Calculated properties

TaZrCSi (R3m)
functional: r²SCAN+rVV10
remark: doubtful: it includes the strain energy of another functional's geometry
formation energy: -0.6 eV per atom

bcc iron (Im-3m), (111) in-plane biaxial strain of +4.5%
functional: PET-OMat-S (machine-learned potential)
energy relative to the unstrained cell: 41.01 meV/atom
mean in-plane stress, positive in tension: 12.71 GPa

Ag3Eu3Sb4 (I-43d)
functional: PBE+U
computed gap between filled and empty bands at the mesh's k-points, which can be wider than the band gap (0 if under 0.1 eV): 0.00 eV

beta-lithium orthovanadate, uniaxial strain ε = +0.8% along [010]
functional: PBE
static dielectric constant: 7
experiment: unstrained Li3VO4 (Pmn21): static permittivity = 6.65 (powder, microwave dielectric measurement)

ordered As2Se0.5S0.5 (P-3m1)
functional: PBE+D3(BJ)
remark: doubtful: it relaxed to a cell whose proportions differ from the given one's by over 8%
computed band gap: 0.0 eV

Y6ScAlN8 (C2/m)
functional: PET-OMAD-S (machine-learned potential)
remark: without LO-TO splitting
highest zone-center phonon: 605 cm⁻¹

ordered Cd0.75Zn0.25Se (P3m1), uniaxial strain ε = +1.5% along [11-20]
functional: Stillinger-Weber (force field)
energy relative to the unstrained cell: 1.560 meV/atom
uniaxial stress, positive in tension: 1.268 GPa

Sb2Se2Te, sheet, +2.25% uniaxial strain in its plane, at right angles to a shortest lattice vector
functional: HSE06@PBE
electron affinity: 4.6 eV

ordered Ga0.5Al0.5Sb (P3m1)
functional: GW (G0W0@PBE)
computed band gap: 0.6 eV

CrSnO3 (P2_1/m)
functional: r2SCAN
magnetic moment: 0.6 μB per atom

Ni3PdSi4 (Pm), (001) in-plane biaxial strain of -0.75%
functional: PBEsol
density of states within about 0.2 eV of the Fermi level: 0.267 states/eV per atom
energy relative to the unstrained cell: 1.458 meV/atom
mean in-plane stress, positive in tension: -2.323 GPa

gamma-indium monoselenide (R3m)
functional: PBE+D3(BJ)
volume: 29 Å³ per atom

lead metasilicate (Pm-3m)
functional: r2SCAN
bulk modulus: 228 GPa
experiment: PbSiO3 (P2/c): bulk modulus = 52 GPa (synchrotron X-ray diffraction in a diamond anvil cell with helium)

PbSn2Si (R3m), uniaxial strain ε = +1% along [0001]
functional: r2SCAN
mean transverse strain: -0.188 %

ordered In0.5Al0.5Sb (P3m1), (0001) in-plane biaxial strain of +1.2%
functional: SevenNet-0 (machine-learned potential)
remark: without LO-TO splitting
highest zone-center phonon: 269 cm⁻¹

alpha-copper indium diselenide
functional: HSE06
computed smallest direct gap: 0.651 eV
experiment: band gap = 1.02 eV (chalcopyrite, 300 K)

GaAgY2 (P4/mmm), at p = 6 GPa
functional: PBE+SOC
computed band gap: 0.0 eV

CuCoTi2 (P4/mmm), (100) in-plane biaxial strain of +1%
functional: EAM (force field)
energy relative to the unstrained cell: 0.400 meV/atom
mean in-plane stress, positive in tension: 0.481 GPa

Sc2BeP2S (P-6m2), at p = 6 GPa
functional: SCAN
volume: 20 Å³ per atom

VLiO2 (R-3m)
functional: r2SCAN
volume: 8 Å³ per atom

titanium monosilicide (Cmmm), (001) in-plane biaxial strain of +3%
functional: LDA
longest distance from Si to its first shell of neighbours: 2.801 Å
strain normal to the (001) plane: -2.515 %

B2 MgAg (Pm-3m), -0.75% biaxial strain in the (111) plane
functional: EAM (force field)
volume: 19 Å³ per atom
experiment: unstrained MgAg (Pm-3m): volume = 18.00 Å³/atom (diffraction)

CGeSi14 (P-42m)
functional: revPBE
remark: doubtful: it includes the strain energy of another functional's geometry
formation energy: 0.1 eV per atom

Ga4ZnCdO8 (F-43m)
functional: optB88-vdW
electron effective mass: 0.20 electron masses

VTi2TaSi4 (Pmm2), at p = 12 GPa
functional: optB88-vdW
density of states within about 0.2 eV of the Fermi level: 0.559 states/eV per atom

AlIn2BN4 (P3m1), at p = 8 GPa
functional: GW (G0W0@PBEsol)
computed smallest direct gap: 1.628 eV

Nb2CN (Imma)
functional: PBE
lattice constant a: 4.429 Å
lattice constant b: 4.449 Å
lattice constant c: 17.95 Å
density: 7.957 g/cm³
mean distance to the nearest neighbour: 2.195 Å
shortest distance from C to its first shell of neighbours: 2.172 Å

InV2C (P6_3/mmc), (0001) in-plane biaxial strain of +3%
functional: r2SCAN
lattice constant a: 3.099 Å
lattice constant c: 13.19 Å
density: 6.926 g/cm³
mean distance to the nearest neighbour: 2.264 Å
shortest distance from In to its first shell of neighbours: 2.916 Å
longest distance from In to its first shell of neighbours: 3.099 Å

GeSi2O6 (C222), +2% biaxial strain in the (100) plane, other dimensions held
functional: rigid-ion Morse (force field)
energy relative to the unstrained cell: 10.56 meV/atom
mean in-plane stress, positive in tension: 5.497 GPa

barium iodide (P-62m)
functional: PBEsol+D3(BJ)
computed band gap: 2.6 eV

ordered Mg0.25Zn0.75O (Pm)
functional: revTPSS
remark: doubtful: it includes the strain energy of another functional's geometry
formation energy: -1.7 eV per atom

ordered Sc0.5Al0.5N (C2/m), (010) in-plane biaxial strain of +0.8%
functional: vdW-DF-cx
hole mass (harmonic mean over directions): 0.419 m_e